orthorhombic Mo3WTe8 in Imm2, #44, +1.5% biaxial strain in the (010) plane
functional: r2SCAN+rVV10
calculated smallest direct gap: 0.911 eV

tetragonal HfZrO4 (HZO) in I4_1/a, #88
functional: r2SCAN
calculated smallest direct gap: 4.904 eV

rhombohedral BeCd3S2Se2 in R3m, #160
functional: HSE06
calculated smallest direct gap: 1.929 eV

Sr4CaTe5 in R-3m, on the lattice of Ba4CaTe5
functional: GW (G₀W₀@HSE06)
calculated smallest direct gap: 3.439 eV

monoclinic Pd2GeO6 in C2/m, #12
functional: LDA
calculated smallest direct gap: 1.452 eV

trigonal MgHgCdS3 in P3m1, #156, on the lattice of MgHgZnS3
functional: HSE06@PBE
calculated smallest direct gap: 1.883 eV

Na2LaYS4 in P2/m
functional: SCAN
calculated smallest direct gap: 2.838 eV

BaAgN in C2/c
functional: HSE12s
calculated smallest direct gap: 1.209 eV

monoclinic AlBiO3 in C2/m, #12, -2% biaxial strain in the (001) plane
functional: HSE06
calculated smallest direct gap: 3.842 eV
median energy of the optical transitions: 7.738 eV

triclinic BaAg2SiS3Se in P1, #1
functional: HSE06
calculated smallest direct gap: 2.088 eV
median energy of the optical transitions: 6.688 eV

orthorhombic Tl3Na6SbAs2O12 in I222, #23
functional: M05-2X
calculated smallest direct gap: 6.702 eV

Ga4Al2AsSb5 in C2, +1% biaxial strain in the (001) plane, other dimensions held
functional: M06-2X
calculated smallest direct gap: 3.300 eV

rhombohedral Mg3Pb4S3Se4 in R3m, #160, +1.12% shear strain between [11-20] and [0001]
functional: r2SCAN
calculated smallest direct gap: 1.290 eV

monoclinic SiO2 (silicon dioxide) in P2_1/c, #14, -1.5% biaxial strain in the (100) plane
functional: r2SCAN
calculated smallest direct gap: 6.432 eV
experimental value: unstrained SiO2 (P42/mnm): optical gap = 8.75 eV (single crystal, 290 K, optical absorption threshold)

carbon dioxide phase I, at 1.5 GPa
functional: rev-vdW-DF2
calculated smallest direct gap: 6.765 eV

trigonal SrTeWO6 in P3, #143, on the lattice of BaTeWO6
functional: HSE06
calculated smallest direct gap: 4.299 eV

Ga5AlAs2Sb4 in C2
functional: LAK
calculated smallest direct gap: 0.949 eV

cubic Mg6GeO8 in Fm-3m, #225, +1.6% biaxial strain in the (001) plane
functional: PBEsol
calculated smallest direct gap: 4.063 eV

tetragonal NaMgSb in P4/nmm, #129
functional: HSE06@PBE
calculated smallest direct gap: 1.747 eV

rhombohedral LuCuO2 in R-3m, #166, -0.8% uniaxial strain along [1-100]
functional: r2SCAN
calculated smallest direct gap: 3.012 eV

orthorhombic In3AlSbP2As in Ima2, #46, +2% biaxial strain in the (001) plane
functional: HSE06
calculated smallest direct gap: 0.637 eV
energy relative to the unstrained cell: 5.970 meV/atom
mean in-plane stress, positive in tension: 1.731 GPa

monoclinic C6H4S4 in P2_1/c, #14
functional: PBEsol+D3(BJ)
calculated smallest direct gap: 1.188 eV

Cu2ZnGeSe4 in Pmn21
functional: HSE06
calculated smallest direct gap: 1.048 eV
experimental value: Cu2ZnGeSe4 (I-4): band gap = 1.38 eV (powder, diffuse reflectance)

tetragonal ZrSnS4 in P-4m2, #115, -1% uniaxial strain along [001]
functional: HSE06
calculated smallest direct gap: 1.842 eV
energy relative to the unstrained cell: 0.402 meV/atom
uniaxial stress, positive in tension: -0.491 GPa

thortveitite-type scandium pyrogermanate in C2/m, #12
functional: r2SCAN
calculated smallest direct gap: 5.102 eV

monoclinic ZnSb2O6 (zinc antimonate) in C2/m, #12
functional: HSE06
calculated smallest direct gap: 2.690 eV
hole mass (harmonic mean over directions): 3.777 m_e
experimental value: ZnSb2O6 (P42/mnm): band gap = 3.35 eV (powder, UV-vis diffuse reflectance)

monoclinic Hg2Cd3Se3Te2 in Cm, #8, on the lattice of Hg2Zn3Se3Te2
functional: HSE06
calculated smallest direct gap: 0.933 eV

monoclinic C5H5I3Zr in P2_1/m, #11, at 1.5 GPa
functional: HSE06+D3
calculated smallest direct gap: 3.252 eV

cubic Tl3SbBr6 in Fm-3m, #225, on the lattice of Cs3SbBr6
functional: HSE06@PBE
calculated smallest direct gap: 2.163 eV

monoclinic Ta3SBr7 in Cm, #8, +3% uniaxial strain along [010], other dimensions held
functional: LDA
calculated smallest direct gap: 0.770 eV

orthorhombic HfZr2TiO8 in C222, #21
functional: evGW@r2SCAN
calculated smallest direct gap: 5.901 eV

orthorhombic BaYAlO4 in Imma, #74, on the lattice of BaScAlO4
functional: MS2
calculated smallest direct gap: 3.135 eV